| formula | space group | system | functional | remark | result | measured |
|---|---|---|---|---|---|---|
| Zn4SnSiO8 | I-4 | on the lattice of Zn4GeSiO8 | GGA-PBE | doubtful | orientationally averaged effective hole mass (harmonic average) 4.003 m0 | - |
| Al3Sb2As | I-4m2 | - | LDA | - | orientationally averaged effective hole mass (harmonic average) 0.188 m0 | - |
| Na2Si2Se5 | Cmcm | -1.5% biaxial strain in the (100) plane | GGA-PBEsol | - | orientationally averaged effective hole mass (harmonic average) 0.780 m0; strain energy 1.349 meV/atom; mean biaxial stress (tension positive) -0.442 GPa | - |
| PbTeO3 | P21/m | - | GGA-PBEsol | - | orientationally averaged effective hole mass (harmonic average) 1.179 m0 | - |
| PbSb2O6-type SrSb2O6 | P-31m | - | GLLB-SC | doubtful | orientationally averaged effective hole mass (harmonic average) 5.107 m0 | - |
| Na2Mn2AsSb | P4mm | +2.4% uniaxial strain along [110] | GGA-PBEsol | doubtful: the gap is so narrow that the bands may be inverted | orientationally averaged effective hole mass (harmonic average) 0.447 m0 | - |
| Bi2S3 | R-3m | - | PBE+D3(BJ) | - | orientationally averaged effective hole mass (harmonic average) 0.339 m0; shear modulus (VRH average) 24.20 GPa; aggregate Young's modulus Y (VRH) 59.95 GPa; C11 95.48 GPa; C12 27.08 GPa | Bi2S3 (Pnma): Young's modulus = 41.5 GPa |
| SnGeSi2O8 | Imm2 | +2% biaxial strain in the (010) plane | BLYP | - | orientationally averaged effective hole mass (harmonic average) 1.399 m0 | - |
| WMoS2Se2 | P3m1 | +0.75% biaxial strain in the (0001) plane | optB86b-vdW | - | orientationally averaged effective hole mass (harmonic average) 0.756 m0 | - |
| ordered Li0.8Na0.2F | I4/mmm | - | GGA-PBEsol | doubtful | orientationally averaged effective hole mass (harmonic average) 2.260 m0 | - |
| GaCl2 | Pnna | +3% biaxial strain in the (001) plane, other dimensions held | GGA-PBE | - | orientationally averaged effective hole mass (harmonic average) 2.131 m0 | - |
| PbZnSe2 | Cm | - | mBJ | - | orientationally averaged effective hole mass (harmonic average) 0.351 m0 | - |
| YIn2AlO6 | R3 | +0.8% uniaxial strain along [0001] | AM05 | - | orientationally averaged effective hole mass (harmonic average) 2.271 m0; strain energy 0.372 meV/atom; axial stress under uniaxial loading (tensile positive) 1.476 GPa | - |
| Cd2ZnS3 | Imm2 | - | r²SCAN | - | orientationally averaged effective hole mass (harmonic average) 0.372 m0 | - |
| Zr3N4 | I-43d | - | GGA-PBEsol | doubtful | orientationally averaged effective hole mass (harmonic average) 1.223 m0 | - |
| CaSO4 | F-43m | at 1 GPa | GGA-PBEsol | doubtful | orientationally averaged effective hole mass (harmonic average) 3.688 m0 | - |